Calculated properties

BiSc2Se [I4_1/amd, #141]
functional: r²SCAN
bulk modulus: 73 GPa

F7KSnZr [Pnma, #62]
functional: PBE0
volume: 17.4 Å³ per atom
experiment: F7KSnZr (Pmna): volume 15.50 Å³/atom (diffraction)

YCu3O2(SeO3)2Cl [Pmmn]
functional: r²SCAN+U
remark: the magnetic order is undecided
net magnetic moment: 0.20 μB per atom

MgTi3Co4 [R-3m], (11-20) surface
functional: r²SCAN
work function: 4.30 eV

BeCa2N2 [I4/mmm, #139]
functional: G0W0@r²SCAN
electrons' onset of fast impact ionisation by G0W0: 6.73 eV
theoretical band gap by G0W0, as the ionisation rates use it: 2.41 eV
holes' onset of fast impact ionisation by G0W0: 13.0 eV
lifetime of electrons 15 eV above the conduction bottom by G0W0: 0.58 fs

ScYZn [P4/nmm, #129], wavelength: 633, thickness: 10
functional: GGA-PBEsol
least plasma energy over polarisations: 1.61 eV
ratio of the second-greatest to the greatest of the three principal plasma energies: 1
reflectance at 633 nm: 58 %
plasmonic quality −ε1/ε2 at 633 nm: 0.32
lightness L*: 78
redness a*: 5

GeLiNbO5 [Pnma, #62]
functional: r²SCAN+rVV10
theoretical band gap: 4.11 eV

Mg4Mo2O9 [C2/c, #15]
functional: r²SCAN
mean screening shift of O 1s: 1.16 eV

scheelite-type sodium perrhenate
functional: r²SCAN
lattice thermal conductivity in its best direction at 300 K by the Boltzmann equation in r2SCAN: 0.93 W/(m K)

BiGa2Se4 [P4/nnc], temperature: 900, bands: hse06, carriers: electrons, doping: 19
functional: strained cells' stresses (r²SCAN+rVV10)
longitudinal modulus, as AMSET was given it: 53 GPa

In2Tm13 [P-1, #2]
functional: r²SCAN+rVV10
volume: 28.5 Å³ per atom

Cu2Te3 [Pmma, #51], (101) facet
functional: r²SCAN
surface energy: 0.20 J/m²